Calculated properties

Compound; Space group; Case; Theory; Remark; Mean atomic volume [Å3/atom]; experiment
LuScNi₂Ga₄; Amm2; -; PBEsol; -; 15.5; -
MgCu₅S₃Te₃; P3m1; -; PBEsol; -; 20.9; -
VWZn; P3m1; -; MS-PBEl; -; 14.3; -
FeIr₄Si₂; R3̄m; -; OFR2; -; 13.8; -
C₄H₆N₂Se₂Ge; Pmmn; -; rVV10; doubtful: it relaxed to a cell whose proportions differ from the given one's by over 8%; 13.9; -
NaLiSc2S4; P3m1; -1.5% biaxial strain in the (0001) plane; r2SCAN; -; 18.8; -
AcAuTeO₆; P312; -; mBEEF; -; 15.2; -
Co₂Al₃; P3̄m1; -1% biaxial strain parallel to (112̄0); MEAM (force field); -; 13.4; -
Ga₅PAs₄; Imm2; +3% biaxial strain parallel to (001); PBEsol; -; 22.8; -
FeP; I4/mmm; -; r2SCAN; -; 13.7; FeP (Pna21): volume 11.65 Å³/atom (diffraction)
KTlI₂; R3̄m; -; PBEsol; -; 42.2; -
SrRhAg2F8; I-4m2; at 6 GPa; r2SCAN; -; 12.8; -
Ge₅SSe₃Te; I4mm; -; r2SCAN; -; 23.4; -
YPb3; Pm-3m; -; r2SCAN; -; 28.7; volume 28.05 Å³/atom (diffraction)
Cs₃Rb₂AuSbAs; R3m; -; HSE06; -; 41.4; -
CaGe2S3; I4/mmm; -; PET-OMAD-S (machine-learned potential); -; 20.3; -